{"compound": "ordered LiSr0.5Ca0.5As", "space_group": "P-3m1", "method": "HSE06", "calculated min. direct gap [eV]": 2.019}
{"compound": "4H-ZnS", "system": "at 5 gigapascals", "method": "GW (G0W0@HSE06)", "calculated min. direct gap [eV]": 4.174, "lab value": "ZnS (4H, P63mc) at ambient pressure: band gap = 3.85 eV"}
{"compound": "BiSbO3", "space_group": "Pna21", "system": "ε_[100] = +1.5%, uniaxial", "method": "r2SCAN", "calculated min. direct gap [eV]": 2.841}
{"compound": "fluorite-type SrCl2", "space_group": "Fm-3m", "method": "PBEsol", "calculated min. direct gap [eV]": 5.340, "lab value": "band gap = 7.5 eV (Cl K and L2)"}
{"compound": "Mg2Cd3S4Se", "space_group": "Imm2", "method": "LDA", "calculated min. direct gap [eV]": 1.414}
{"compound": "Al2B3N5", "space_group": "I-4m2", "method": "mBJ", "calculated min. direct gap [eV]": 4.778}
{"compound": "GeSi7", "space_group": "Pmm2", "method": "PBEsol", "calculated min. direct gap [eV]": 0.551}
{"compound": "MgC2", "space_group": "P42/mnm", "system": "(110) plane strained biaxially by -0.8%", "method": "sX-LDA", "calculated min. direct gap [eV]": 3.473}
{"compound": "HfZrN2O", "space_group": "I4mm", "system": "+1.5% uniaxial strain along [110]", "method": "HSE06", "calculated min. direct gap [eV]": 2.817}
{"compound": "Be4TeS3", "space_group": "Pm", "method": "HSE06", "calculated min. direct gap [eV]": 2.481}
{"compound": "ordered In0.6Al0.4P0.6Sb0.4", "space_group": "R3m", "system": "with the lattice vectors of In3Al2As3Sb2", "method": "HISS", "calculated min. direct gap [eV]": 0.347}
{"compound": "CdPbSe2", "space_group": "P4/nmm", "method": "HSE06", "calculated min. direct gap [eV]": 1.420, "hole conductivity effective mass (directional harmonic mean) [m0]": 0.273}
{"compound": "LaSrNS", "space_group": "R3m", "method": "HSE06", "calculated min. direct gap [eV]": 2.635}
{"compound": "InTlRb2O4", "space_group": "P2/m", "system": "(010) plane strained biaxially by -1%", "method": "r2SCAN0", "calculated min. direct gap [eV]": 3.734}
{"compound": "BiNaTe2", "space_group": "R3m", "system": "with the lattice vectors of InBiTe2", "method": "RS-DDH+SOC", "calculated min. direct gap [eV]": 0.909}
{"compound": "Sr2SbCl", "space_group": "R-3m", "system": "on the lattice of Sr2AsCl", "method": "HSE12", "calculated min. direct gap [eV]": 1.646}